Calculated properties

According to hybrid DFT (HSE06), La<sub>2</sub>CrO<sub>6</sub> (space group C2/c, #15) has a calculated smallest direct band-gap energy E<sub>g</sub>,dir of 3.30 eV and a calculated energy gap including spin-orbit interaction of 3.29 eV. As measured, it has a band gap of 2.39 eV (powder, diffuse reflectance absorption edge). According to hybrid DFT (HSE06), Gd(CN<sub>2</sub>)Cl (space group P2<sub>1</sub>/m, #11) has a calculated smallest direct band-gap energy E<sub>g</sub>,dir of 4.95 eV. At the hybrid DFT (HSE06) level, GdBN<sub>2</sub> (space group R-3c, #167) shows a calculated smallest direct band-gap energy E<sub>g</sub>,dir of 3.41 eV and a calculated energy gap including spin-orbit interaction of 3.38 eV. According to r2SCAN+U, BaGa<sub>2</sub>O(AsO<sub>4</sub>)<sub>2</sub> (space group C2, #5) has a calculated smallest direct band-gap energy E<sub>g</sub>,dir of 3.29 eV and a calculated energy gap including spin-orbit interaction of 3.24 eV. At the hybrid DFT (HSE06) level, CsPN<sub>2</sub> (space group C2/c, #15) shows a calculated smallest direct band-gap energy E<sub>g</sub>,dir of 4.71 eV. At the hybrid DFT (HSE06) level, silicon monoselenide (SiSe) (space group Cmc2<sub>1</sub>, #36) shows a calculated smallest direct band-gap energy E<sub>g</sub>,dir of 0.99 eV and a calculated energy gap including spin-orbit interaction of 0.90 eV. At the HSE06+D3 level, PbCuAsO<sub>4</sub> (space group P2/c, #13) shows a calculated smallest direct band-gap energy E<sub>g</sub>,dir of 3.11 eV, a density ρ of 6.09 g cm⁻³ and a formation energy with respect to competing phases of 30 meV per atom. According to hybrid DFT (HSE06), magnesium boron nitride (Mg<sub>3</sub>BN<sub>3</sub>) (space group P6<sub>3</sub>cm, #185) has a calculated smallest direct band-gap energy E<sub>g</sub>,dir of 2.55 eV, a density ρ of 2.41 g cm⁻³ and a formation energy with respect to competing phases of 37 meV per atom. When Mg3BN3 (tetragonal, high-pressure phase) is measured, the density is 2.75 g/cm³. At the r2SCAN+U+rVV10 level, FeIrBr<sub>6</sub> (space group C2, #5) shows a calculated smallest direct band-gap energy E<sub>g</sub>,dir of 1.18 eV. According to hybrid DFT (HSE06), stillwellite-type NdSiBO<sub>5</sub> (space group P3<sub>1</sub>, #144) (remark: 4f levels left out) has a calculated smallest direct band-gap energy E<sub>g</sub>,dir of 7.26 eV and a calculated energy gap including spin-orbit interaction of 7.19 eV. At the hybrid DFT (HSE06) level, huntite-type erbium aluminum borate (remark: 4f levels left out) shows a calculated smallest direct band-gap energy E<sub>g</sub>,dir of 7.64 eV and a calculated energy gap including spin-orbit interaction of 7.56 eV. At the hybrid DFT (HSE06) level, PbAuO<sub>2</sub> (space group P-1, #2) shows a calculated smallest direct band-gap energy E<sub>g</sub>,dir of 1.91 eV and a calculated energy gap including spin-orbit interaction of 1.26 eV. At the hybrid DFT (HSE06) level, NaV<sub>3</sub>O<sub>7</sub> (space group Pmmn, #59) shows a calculated smallest direct band-gap energy E<sub>g</sub>,dir of 2.56 eV, a density ρ of 3.30 g cm⁻³ and a formation energy with respect to competing phases of 10 meV per atom. According to hybrid DFT (HSE06), Cd<sub>2</sub>ZnS<sub>3</sub> (space group Imm2, #44) has a calculated smallest direct band-gap energy E<sub>g</sub>,dir of 2.37 eV. According to hybrid DFT (HSE06), Cd<sub>2</sub>SiS<sub>4</sub> (space group I-4, #82) has a calculated smallest direct band-gap energy E<sub>g</sub>,dir of 3.40 eV, a density ρ of 3.84 g cm⁻³ and a formation energy with respect to competing phases of 31 meV per atom. At the hybrid DFT (HSE06) level, ordered InTe<sub>0.5</sub>Se<sub>0.5</sub> (space group P-6m2, #187) shows a calculated smallest direct band-gap energy E<sub>g</sub>,dir of 0.70 eV.